First-principles data

Crystal	Space group	Case	experiment	Method	Remark	Result
orthorhombic Au5Ag3	Amm2, #38	-	-	r2SCAN+rVV10+SOC	-	DOS near E_F (about ±0.2 eV) 0.291 states/eV per atom
monoclinic Hf3Sr2S8	C2/m, #12	-	-	PET-MAD-S 1.6 (machine-learned potential)	-	min. optical phonon freq. at Γ (imag. as negative) 62.23 1/cm
AlB2-type TaB2	-	uniaxially strained by -1% along [11-20]	unstrained TaB2 (P6/mmm): band gap = 0 eV (metallic, no gap)	MS2	-	calculated band gap E_g 0.00 eV
orthorhombic AuIrWV	Pmmm, #47	-	-	HSE	-	bulk modulus 291 GPa
cubic CuMoTi2	Fm-3m, #225	-	-	HSE	doubtful: it includes the strain energy of another functional's geometry	formation energy -0.06 eV atom⁻¹
triclinic SbP3O4F4	P1, #1	in the unit cell of AsP3O4F4	-	rVV10	-	min. optical phonon freq. at Γ (imag. as negative) 53.12 1/cm
orthorhombic Nb	Fddd, #70	-	-	GGA-PBEsol	-	DOS near E_F (about ±0.2 eV) 1.090 states/eV per atom; mean Fermi velocity ⟨v_F⟩ 5.765 10⁵ m/s
trigonal WTiCdO6	P312, #149	-	-	r²SCAN	-	min. optical phonon freq. at Γ (imag. as negative) -109.3 1/cm
monoclinic ScTeBr	C2/m, #12	-	-	LDA	-	calculated band gap E_g 0.86 eV
rhombohedral AuAgLa2	R-3m, #166	-	-	GGA-PBEsol	-	elastic stiffness constant C44 16.64 GPa; direction-averaged Drude plasma frequency 4.057 eV; Drude plasma frequency for light polarized in the basal plane 3.501 eV; unscreened plasma frequency along c 4.987 eV; product of resistivity and electron mean free path, averaged over directions 13.76 10⁻¹⁶ Ω m²; ab-plane ρ × λ 17.91 10⁻¹⁶ Ω m²
HgSnSe	P3m1	-	-	r²SCAN	-	bulk modulus 24 GPa
tetragonal InAuBa2O4	P4/mmm, #123	-	-	LAK	-	average electron effective mass 0.78 m₀
cubic IrBi2	Fm-3m, #225	-	-	r²SCAN	-	DOS near E_F (about ±0.2 eV) 0.517 states/eV per atom; mean Fermi velocity ⟨v_F⟩ 7.774 10⁵ m/s; G_Hill 34.41 GPa; Young's modulus (Voigt–Reuss–Hill average) 93.39 GPa; elastic stiffness constant C11 181.8 GPa; elastic stiffness constant C12 72.48 GPa
monoclinic Tl2Sr3As4	C2/m, #12	-	-	r²SCAN	-	DOS near E_F (about ±0.2 eV) 0.104 states/eV per atom
2H-WSe2	P63/mmc	+3% shear strain between [11-20] and [0001]	-	HSE06+D3	-	average nearest-neighbor distance 2.513 angstrom; distance from tungsten to the closest atom in its first coordination shell 2.513 angstrom; maximum first-shell W–neighbour separation r_max 2.515 angstrom
monoclinic YLaSbSe	P2/m, #10	-	-	MS-PBEl	-	DOS near E_F (about ±0.4 eV) 0.413 states/eV per atom; La2SbSe–Y2SbSe mixing energy (R-3m endmembers as reference) 29.59 meV per atom
orthorhombic AuSr2Ge	Amm2, #38	in the unit cell of Sr2IrGe	-	HSE	-	DOS near E_F (about ±0.2 eV) 0.573 states/eV per atom; mean Fermi velocity ⟨v_F⟩ 4.200 10⁵ m/s
orthorhombic Ba2C3	Pnnm, #58	-	-	r²SCAN	-	cell volume per atom 23.4 Å3/atom
FeNi3Al4	P4/mmm	+1.2% biaxial strain in the (100) plane	-	EAM (force field)	-	min. optical phonon freq. at Γ (imag. as negative) 90.65 1/cm
Au3TaSe4	P-43m	-	-	GGA-PBEsol	-	bulk modulus 35 GPa
tetragonal Al2Mg2Ca	I4/mmm, #139	-	-	GGA-PBEsol	-	DOS near E_F (about ±0.2 eV) 0.469 states/eV per atom
CaCdAsH	P63mc	-	-	MS-B86bl	-	hole effective mass (harmonic mean over directions) 0.496 m₀
hexagonal HgCdRb2Sb2	P-6m2, #187	-	-	r²SCAN	-	cell volume per atom 37.4 Å3/atom
monoclinic TaLaO4	C2/m, #12	in the unit cell of LuTaO4	-	r²SCAN	-	calculated lowest direct bandgap 4.548 eV
cubic YLaMg4	F-43m, #216	-	-	WC	without LO-TO splitting	highest phonon wavenumber at q = 0 (without LO–TO splitting) 347 1/cm
orthorhombic Al4SbP3	Amm2, #38	-	-	HSE	-	calculated lowest direct bandgap 1.142 eV
orthorhombic Na3PS4	Pmn21, #31	-	-	r2SCAN+D3(BJ)-ATM	-	relative permittivity ε_r (electronic contribution, averaged over directions) 3.152; zero-frequency electronic refractive index (directional average) 1.775
tetragonal GaAl2CaSi	I4mm, #107	in the unit cell of BaAl2GaSi	-	GGA-PBEsol	-	average nearest-neighbor distance 2.744 angstrom; average nearest-neighbor distance at the 16-coordinate Ca site 3.440 angstrom
cubic ZnAu7	Fm-3m, #225	-	-	PET-OMAD-S (machine-learned potential)	-	longitudinal sound velocity v_l (polycrystalline) 3.200 km/s; transverse wave speed c_T in a polycrystalline solid 1.073 km/s; θ_D^el 142.4 K
tetragonal AlInAg2Se4	I-4, #82	-	-	GGA-PBEsol	-	G_Hill 16.08 GPa; Young's modulus (Voigt–Reuss–Hill average) 44.14 GPa; elastic stiffness constant C11 72.70 GPa; elastic stiffness constant C12 51.51 GPa; elastic stiffness constant C13 50.90 GPa
monoclinic Ga4CaO7	C2/c, #15	-	-	r2SCAN+D3(BJ)-ATM	doubtful: it includes the strain energy of another functional's geometry	formation energy -2.33 eV atom⁻¹
tetragonal BaSe3	P-421m, #113	-	thermal conductivity = 1.07 W/(m K) (polycrystal, 295 K, total thermal conductivity of a semiconductor)	GGA-PBEsol	-	min. optical phonon freq. at Γ (imag. as negative) 59.39 1/cm; mean κ_lat (T = 300 K) 1.113 W/mK; 300 K lattice thermal conductivity (LTC) transverse to the c axis 1.114 W/mK; lattice thermal conductivity parallel to c (300 K) 1.111 W/mK; isotopically pure lattice thermal conductivity κ_pure at 300 K, averaged over x, y and z 1.120 W/mK